Calculated properties

vacancy-ordered double perovskite Cl6Cs2Sn, -3% equibiaxial strain in (110), other strain components zero by PET-OMAD-S (machine-learned potential) (remark: without LO-TO splitting) → highest phonon wavenumber at q = 0 (without LO–TO splitting) 300 1/cm; vs experiment: unstrained Cl6Cs2Sn (vacancy-ordered double perovskite, Fm-3m): highest zone-centre phonon 308 cm⁻¹ (powder, Raman spectroscopy)
HfTiTaN3 (hafnium titanium tantalum nitride) [P3m1] by DFT (PBE) → atomic volume 10.6 A^3/atom
WMoS4, sheet, -1% biaxial strain in its plane by DFT (PBEsol) → ionization potential 5.85 eV
ErAgNi6O8 (erbium silver nickel oxide) [R-3] by PBE+U → atomic volume 11.4 A^3/atom
Bi2GeSb2Te7 [P3m1] by optB88-vdW → calculated energy gap 0.36 eV
InAlO3 [Cm] by SevenNet-l3i5+D3(BJ) (machine-learned potential) (remark: without LO-TO splitting) → highest phonon wavenumber at q = 0 (without LO–TO splitting) 759 1/cm
GeO8PbSi2 [P3m1] by PET-OMat-S (machine-learned potential) (remark: without LO-TO splitting) → highest phonon wavenumber at q = 0 (without LO–TO splitting) 1166 1/cm
MoReTe4 (molybdenum rhenium telluride), 2D sheet by r2SCAN meta-GGA (remark: doubtful: it includes the strain energy of another functional's geometry) → formation enthalpy -0.09 eV atom⁻¹